First-principles data

* BaGeO3 (space group P2_12_12_1): HSE12 calculated min. direct gap 6.050 eV
* MgZn3SeTe3 (space group Cm), (010) surface, 8.5 Å film: LDA calculated min. direct gap 1.898 eV
* TiRu2Ge (space group Fm-3m): HSE06 calculated min. direct gap 0.917 eV
* SiP (space group R-3m), freestanding sheet, 2 layers: HSE06+D3 calculated min. direct gap 2.858 eV [experiment: bulk SiP (Cmc21): band gap 1.71 eV]
* Fr2PdBr6 (space group Fm-3m), (111) surface, 6.2 Å film: HSE06 calculated min. direct gap 2.209 eV
* Al2SbBi, thin (110)-oriented layer, about 9 Å thick, with P for the outermost Bi: HISS calculated min. direct gap 1.681 eV
* ordered Sn0.5Ge0.5Te (space group Pmc2_1): HSE06 calculated min. direct gap 0.853 eV
* YWN3(001) surface (space group C2/c), 8.7 Å film: PBEsol calculated min. direct gap 1.593 eV